crystal	symmetry	system	functional	remark	V/N [Å3/atom]	experiment
GePtO$_4$	Cmmm, orthorhombic	-	r2SCAN	-	10	-
InAg$_2$Au	F222, orthorhombic	-	HISS	doubtful: it relaxed to a cell whose proportions differ from the given one's by over 8%	18	-
1T-SnSe$_2$	P-3m1, trigonal	-	r2SCAN+D3(BJ)-ATM	-	27	volume = 25.74 Å³/atom (diffraction)
Ga2At3	I41/amd	-0.75% biaxial strain in the (110) plane	r2SCAN	-	38	-
Pb3HgSe4	P4/mmm	-	HISS	-	28	-
Zr$_2$HfCa$_3$N$_6$	C2/m, monoclinic	-	SOGGA	-	13	-
YLaMg	I4mm, tetragonal	-	PBEsol	-	30	-
Pb$_2$CdSe$_3$	P-3m1, trigonal	-	r2SCAN	-	27	-
Ti3Sn	Pm-3m	-1.6% biaxial strain in the (001) plane	WC	-	17	-
GeS$_2$	P4$_1$2$_1$2, tetragonal	-	PBEsol	-	23	GeS2 (I-42d): volume = 22.88 Å³/atom (diffraction)
InNiPdMg	F-43m, cubic	-	PBEsol	-	15	-
GaCsSbH	P3m1, trigonal	-	PBEsol	-	27	-